crystal  space group  functional  energy of formation [eV/atom]  expt.
intermetallic Ce3Al  P6_3/mmc  PBE0  -0.32  formation enthalpy = -108 kJ/mol (powder, 300 K, direct isoperibol calorimetry)